Simulation summary

compound, space group, case, functional, remark, result, experimental value
monoclinic barium lanthanum niobium oxide Ba2LaNbO6, "C2/m, #12", -, DFT-r2SCAN, without LO-TO splitting, highest zone-center phonon frequency 763 cm-1, -
monoclinic AsF8PTl2, "C2, #5", -, DFT-r2SCAN, doubtful: two programs disagree under PBEsol, lattice constant c 8.249 Å, -
tetragonal ordered Sn0.5Si0.5P, "I-42d, #122", -, DFT-r2SCAN, -, density of states within about 0.2 eV of the Fermi level 0.118 states/eV per atom, -
orthorhombic strontium manganese cobalt arsenide SrMnCoAs2, "F222, #22", -, DFT-PBEsol, -, longitudinal speed of sound in a polycrystal 4.350 km/s; transverse speed of sound in a polycrystal 2.353 km/s; elastic Debye temperature 299.4 K, -
WNb3SSe7, P3m1, -, r2SCAN+D3(BJ), -, lowest optical phonon at the zone centre (negative if imaginary) 13.13 cm⁻¹, -
tetragonal CGe2, "I-4m2, #119", in the unit cell of Si2C, DFT-HSE06, -, calculated band gap 0.36 eV, -
NbMoPt4, Pmmm, -, DFT-HSE06, -, bulk modulus 290 GPa, -
beta-Y2NCl3, C2/m, -, DFT-r2SCAN, -, calculated band gap 2.37 eV, -
hexagonal CScSeY, "P63mc, #186", -, DFT-HSE06, doubtful, calculated band gap 0.38 eV, -
orthorhombic Pd-Ag compound Pd5Ag3, "Cmmm, #65", "+1.6% [010] uniaxial strain, lateral dimensions fixed", DFT-PBEsol, without LO-TO splitting, highest zone-center phonon frequency 205 cm-1, -
CaCrO4, I41/amd, -, DFT-r2SCAN, -, bulk modulus 80 GPa, "bulk modulus = 103.7 GPa (powder, energy-dispersive X-ray diffraction in a diamond anvil cell)"
wurtzite AsGa, "P63mc, #186", -, GFN1-xTB (tight binding), -, energy relative to the zinc blende structure 4.25 meV/atom, -
monoclinic ordered GaSb0.75As0.25, "Cm, #8", -, DFT-PBEsol, -, density of states within about 0.4 eV of the Fermi level 0.055 states/eV per atom; highest zone-centre vibration of the computed cell 234.5 cm⁻¹; energy of mixing from GaAs and GaSb in the P63mc structure 22.87 meV/atom, -
tetragonal Mg-Ti-Ga compound MgTiGa2, "P4/mmm, #123", -, PET-OMAD-S (machine-learned potential), -, volume 15.9 Å³/atom, -
triclinic strontium molybdenum tungsten oxide Sr2MoWO6, "P-1, #2", -, LDA+U, doubtful: it includes the strain energy of another functional's geometry, energy of mixing from SrMoO3 and SrWO3 in the C2/m structure -11.41 meV/atom, -
Cu3AsSe4, I-42m, +4.5% shear strain between [110] and [001], optB88-vdW, -, density of states within about 0.2 eV of the Fermi level 0.330 states/eV per atom, -
Ge5SSe3Te, R3m, at 6 GPa, MACE-MPA-0 (machine-learned potential), doubtful: this method may have relaxed the cell to another structure than the given one, volume 21.1 Å³/atom, -
chalcopyrite AgGaTe2, -, -2.25% strain applied along the [110] axis, DFT-PBEsol, -, calculated smallest direct gap 0.324 eV, "unstrained AgGaTe2 (chalcopyrite, I-42d): band gap = 1.32 eV (298 K, direct)"
MoSnS2Se2, P-6m2, -, r2SCAN+D3(BJ), -, formation energy -0.41 eV/atom, -
Zr4TiZn, P4/mmm, -, DFT-PBEsol, -, volume 19.9 Å³/atom, -
cubic Ti-Ru-Pt compound TiRu4Pt, "F-43m, #216", -, DFT-r2SCAN, -, density of states within about 0.2 eV of the Fermi level 1.562 states/eV per atom, -
monoclinic Al4N3P, "Pm, #6", -, DFT-PBEsol, -, volume 12.5 Å³/atom, -
orthorhombic sodium silver selenide NaAgSe, "Cmme, #67", in the unit cell of NaAgS, DFT-HSE06, -, calculated band gap 2.93 eV, -
CInTi2 MAX phase, -, -2.25% strain applied along the [0001] axis, DFT-r2SCAN, -, calculated band gap 0.00 eV, "unstrained CInTi2 (P63/mmc): band gap = 0 eV (a metal, no gap)"